DFT results

Task: estimate the r2SCAN result for the tin zinc oxide SnZnO2 (space group P3m1).
Answer: calculated smallest direct gap 0.809 eV

As measured, BiTeCl (P63mc) has a band gap of 0.77 eV (an absorption edge that doping may raise slightly, at 5 K, by infrared transmission, on thin flakes).
Task: estimate the r²SCAN+SOC result for BiTeCl (space group P63mc) (uniaxially strained by +1.5% along [0001], zero transverse strain).
Answer: calculated smallest direct gap 0.820 eV